M'-LuTaO4 (space group P2/c), -2% biaxial strain in the (100) plane by r2SCAN => cell parameter a 5.127 Å, lattice parameter b 5.314 Å, unit-cell parameter c 5.146 Å, volumetric mass density 9.997 g/cc, average distance from each atom to its closest neighbor 1.965 Å, minimum first-shell distance around Lu 2.241 Å [experimental value: LuTaO4 (M'-type fergusonite, P2/a, P2/c): a = 5.237, b = 5.424, c = 5.058 Å (ceramic, P2/a setting, powder XRD, on the paper's own axes); unstrained LuTaO4 (phase not stated): density = 9.75 g/cm³]
V2Au (space group C2/m), (100) plane strained biaxially by -0.5% by HISS => cell volume per atom 14.3 A^3/atom
HfPtSnS6 (space group Cm) by r2SCAN+D3(BJ) => average distance from the Pt site to its 6 nearest neighbors 2.411 Å
Hf2BAs (space group Cmcm) by PET-OMAD-S (machine-learned potential) => heat of formation -0.79 eV/atom
fluorite TiO2 (space group Fm-3m) by HSE06 => computed Eg^dir 3.332 eV [experimental value: TiO2 (anatase, I41/amd): smallest direct gap = 3.5 eV]
C4H5N2O3P (space group P21/c), at 3 GPa by PET-MAD-S 1.6+D3(BJ) (machine-learned potential) => cell volume per atom 8.8 A^3/atom [experimental value: C4H5N2O3P (P21/c) at ambient pressure: volume = 10.90 Å³/atom (293 K, diffraction)]
InAt (space group Fm-3m) by HSE06 => computed Eg^dir 1.292 eV
trigonal BaSi2 (space group P-3m1), uniaxial strain ∥ [1-100]: -2% by CHGNet 0.3.0 (machine-learned potential) => E(ε) − E(0) 0.806 meV atom⁻¹, σ (uniaxial, tension positive) -0.548 GPa
Ca2CdZnSe4 (space group Pmm2) by HSE06 => onset energy of strong light absorption (abs. coeff. 10/μm) 3.706 eV, reflectance R at λ = 589 nm 16.07 %, refractive index n (λ = 589 nm) 2.338, imaginary refractive index (589 nm) 0.000, refractive index n (λ = 193 nm) 1.776, imaginary refractive index (193 nm) 1.583
Pb3ZrTi2O9 (space group Cmmm), P = 6 GPa by r2SCAN => cell parameter a 5.616 Å, lattice parameter b 16.83 Å, unit-cell parameter c 3.996 Å, volumetric mass density 8.374 g/cc, average distance from each atom to its closest neighbor 2.082 Å, average distance from the Pb site to its 12 nearest neighbors 2.815 Å
Co7Pd (space group Imm2) by EAM (force field) => bulk modulus B0 185 GPa
C12H16CdN2O8 (space group C2/m), at 3 GPa by HSE06+D3(BJ) => cell volume per atom 8.5 A^3/atom [experimental value: C12H16CdN2O8 (C2/m) at ambient pressure: volume = 9.86 Å³/atom (293 K, diffraction)]
AgSn4 (space group Ccce) by PBEsol => lowest ω_opt(Γ) (< 0 if imaginary) 19.46 cm-1
PdNiGe2 (space group P21/m) by HSE06 => computed bandgap energy 0.00 eV
Nb3Ru (space group Pm-3n), uniaxially strained by +1% along [111], zero transverse strain by PBEsol => density of electronic states g(E) within roughly 0.2 eV on either side of the Fermi level 0.728 states/eV per atom, E(ε) − E(0) 1.557 meV atom⁻¹, σ (uniaxial, tension positive) 2.943 GPa
C12H12O4 (space group C2/m), P = 1.5 GPa by HSE06+D3(BJ) => lowest ω_opt(Γ) (< 0 if imaginary) 37.64 cm-1